Simulation summary

In4AsBi3 (Pmm2) was studied in SevenNet-l3i5 (machine-learned potential), where its volume per atom equals 37.4 Å3/atom.

Within PET-OMAD-S (machine-learned potential), CaZn2Al2 (Fmmm) is found to have a volume per atom of 18.7 Å3/atom.

Co3Ga (I4/mmm) was studied in SevenNet-0 (machine-learned potential), where its volume per atom equals 11.5 Å3/atom.

Within MACE-MPA-0 (machine-learned potential), Ag5Au (Pmmm) is found to have a volume per atom of 18.0 Å3/atom.

Within r2SCAN, NaCd2GaSe3S (Cm) is found to have a volume per atom of 26.8 Å3/atom.

Within HSE06, CdIn2GeAs4 (I-42m) is found to have a volume per atom of 26.8 Å3/atom.

Within SCAN+rVV10, Ti3Sn (Pm-3n) is found to have a volume per atom of 17.6 Å3/atom.

Within SevenNet-l3i5 (machine-learned potential), RuAuBi2O6 (R3) is found to have a volume per atom of 15.1 Å3/atom.

CaRhAl4Si2 (P4/mmm) was studied in PET-OMAD-S (machine-learned potential), where its volume per atom equals 17.6 Å3/atom.

Within AM05, NiAs-type MgTe (+3% biaxial strain parallel to (11-20)) is found to have a volume per atom of 26.9 Å3/atom. In the lab, unstrained MgTe (P63mc) shows a volume of 33.00 Å³/atom (diffraction).

MgPb2S3 (Immm) was studied in PET-OMAD-S (machine-learned potential), where its volume per atom equals 23.0 Å3/atom.

Nb2Ru3Al (Cmmm) was studied in HSE06, where its volume per atom equals 14.7 Å3/atom.

Zn4RhCu (I4/mmm) was studied in HSE06, where its volume per atom equals 16.6 Å3/atom.

Within HSE06, Na2ZrO3 (Cmmm) is found to have a volume per atom of 12.9 Å3/atom.

PbSnS2 (Amm2) was studied in LDA, where its volume per atom equals 23.3 Å3/atom.

ZrTe2 (P21/m) was studied in HSEsol, where its volume per atom equals 28.1 Å3/atom.